Simulation summary

Formula & Space group & Case & measured & Method & Atomic volume [Å3/atom] \\
\hline
AlBN2 & R3m, rhombohedral & at a pressure of 10 GPa & - & PET-MAD-S 1.6 (machine-learned potential) & 7.9 \\
Ba4PI4Br & C2/m & +1.6% biaxial strain in the (100) plane & - & GGA-PBEsol & 45.3 \\
W2TiC2Si & Cm, monoclinic & - & - & GGA-PBEsol & 12.0 \\
V6Mo3Ti2Cr & Immm, orthorhombic & - & - & HSE06 hybrid DFT & 14.1 \\
BiSF & P63mc & - & - & SCAN+rVV10 & 21.2 \\
Sc2YGaN4 & C2/m, monoclinic & - & - & r2SCAN meta-GGA & 11.8 \\
HfZr2S3Se3 & P3m1, trigonal & - & - & vdW-DF3-opt2 & 23.6 \\
BaCaAuP & F-43m, cubic & - & - & GGA-PBEsol & 25.8 \\
ordered In0.25Al0.75As0.5Sb0.5 & R3m, rhombohedral & at a pressure of 1.5 GPa & - & r2SCAN meta-GGA & 26.9 \\
MgTiN2 & R-3m & - & - & PET-MAD-S 1.6 (machine-learned potential) & 9.9 \\
HgAsP & R3m & - & - & r2SCAN meta-GGA & 26.1 \\
LaRu2Si2N & I4/mmm, tetragonal & - & - & GGA-PBEsol & 15.8 \\
WRu3Si4 & R3 & - & - & r2SCAN+SOC & 13.3 \\
Ca2LaTaO6 & C2/m, monoclinic & - & - & GGA-PBEsol & 14.1 \\
rock-salt InN & Fm-3m, cubic & - & InN (P63mc): volume 15.39 Å³/atom (diffraction) & GGA-PBEsol & 12.6 \\
ordered Sr0.5Ca0.5O & R-3m, rhombohedral & - & - & vdW-DF-C09 & 15.2 \\
HgZn4Se2Te3 & R3m & -2.4% uniaxial strain along [11-20] & - & r2SCAN meta-GGA & 27.2 \\
GeC & P4_2/mnm, tetragonal & - & - & PET-OMat-S (machine-learned potential) & 12.8 \\
AuCu2Zn & I-4m2 & - & - & SG4 & 13.3 \\
MgPb4Se5 & Immm & - & - & GGA-PBEsol & 26.9 \\
Al4NP3 & P3m1, trigonal & - & - & r2SCAN meta-GGA & 17.8 \\
ordered Sr0.5Ca0.5SnTe2 & P2/m, monoclinic & - & - & GGA-PBEsol & 32.8 \\
Sr2LuPO6 & Fm-3m, cubic & - & - & r2SCAN meta-GGA & 11.7 \\
W3N & P6322 & - & - & DFT-LDA & 12.9 \\